Calculated properties

We ran DFT (r2SCAN) on CaAg₂GaS₄ in I-42m and found that its computed band gap is 0.0 eV.
We ran PET-MAD-S 1.6 (machine-learned potential) on Mg2BeHg3Se3Te3 in Cm and found that its formation energy is -0.6 eV/atom.
When KRhS₂ in P-3m1 is calculated with PET-OMat-S (machine-learned potential) (remark: without LO-TO splitting), the highest zone-center phonon frequency is 317 cm-1.
We ran DFT (r2SCAN) on InGa2AlP4 in P-4m2 (-0.5% biaxial strain in the (001) plane) and found that its energy relative to the unstrained cell is 0.461 meV/atom and its mean in-plane stress, positive in tension is -0.654 GPa.
When MgAl2TiO6 in R-3 is calculated with DD-r2SCANH, the computed smallest direct gap is 6.596 eV.
We ran DFT (r2SCAN) on cubic perovskite potassium tantalate and found that its computed smallest direct gap is 3.238 eV. Experimentally, KTaO3 (Pm-3m) has a smallest direct gap of 4.15 eV (295 K, spectroscopic ellipsometry).
We ran DFT (PBEsol) on CsRbO in F-43m and found that its volume is 27 Å³/atom.
We ran PET-OMat-S (machine-learned potential) on dinickel germanide in P6₃/mmc (-0.5% biaxial strain in the (11-20) plane) (remark: without LO-TO splitting) and found that its highest zone-center phonon frequency is 293 cm-1.
When D019 Fe3Ga in P63/mmc is calculated with DFT (r2SCAN), the net magnetic moment is 1.8 μB/atom.
We ran HSE12s on MgZn₂O₃ in I-4m2 and found that its computed smallest direct gap is 3.579 eV. Experimentally, MgZn2O3 (alloy, P63mc) has a band gap of 3.99 eV (film, optical transmission).
We ran SevenNet-0+D3(BJ) (machine-learned potential) on lanthanum lutetium oxide in P6₃/mmc and found that its lowest optical phonon at the zone centre (negative if imaginary) is 55.95 cm⁻¹.
We ran CHGNet 0.3.0 (machine-learned potential) on FeB in Cmcm (+4.5% shear strain between [100] and [001]) and found that its lowest optical phonon at the zone centre (negative if imaginary) is 146.1 cm⁻¹.
When TiGe₃N₄O₂ in P1 is calculated with r2SCAN+D3(BJ), the computed band gap is 3.3 eV.
We ran HSEsol on In₃GaAs₄ in P-4m2 and found that its computed smallest direct gap is 0.545 eV. Measurements on In3GaAs4 (alloy, F-43m) find a band gap of 0.57 eV (13 K, photoluminescence).
We ran DFT (LDA) on Ba3CaSe4 in Cmmm (remark: doubtful) and found that its mean electron effective mass is 0.39 m_e.
When TiMn₂Ga in Fm-3m (-1.2% biaxial strain in the (001) plane) is calculated with DFT (PBEsol), the lowest optical phonon at the zone centre (negative if imaginary) is 213.4 cm⁻¹.
When CdHg₃ZnSe₅ in Imm2 (at 4 GPa) is calculated with PET-OMAD-S (machine-learned potential) (remark: without LO-TO splitting), the highest zone-center phonon frequency is 227 cm-1.
When B2 IrAl in Pm-3m (-2.25% uniaxial strain along [001]) is calculated with DFT (LDA), the volume is 13 Å³/atom.
We ran DFT (PBEsol) on L12 tantalum trialuminide and found that its volume is 16 Å³/atom. In experiments on TaAl3 (I4/mmm), the volume is 15.75 Å³/atom (293 K, diffraction).
When SnSi7 in Amm2 (+2.25% uniaxial strain along [001], other dimensions held) is calculated with DFT (r2SCAN), the computed smallest direct gap is 0.597 eV.
We ran DFT (r2SCAN) on GaBP₂ in P-4m2 (+1% uniaxial strain along [001]) and found that its volume is 16 Å³/atom.
We ran BEEF-vdW on MoIrSi in Imma and found that its volume is 14 Å³/atom.
We ran DFT (r2SCAN) on B₂AsP in P-4m2 and found that its density is 4.190 g/cm³, its mean distance to the nearest neighbour is 2.000 Å, its mean distance from P to its 4 nearest neighbours is 1.983 Å and its mean distance from As to its 4 nearest neighbours is 2.052 Å.
When MnCo2Pd in P4mm (at 9 GPa) is calculated with r2SCAN+rVV10, the density of states within about 0.2 eV of the Fermi level is 0.540 states/eV per atom, the mean Fermi velocity is 3.749 10⁵ m/s, the spin polarisation near the Fermi level is -49.40 % and the largest spin moment on one atom is 3.690 μB.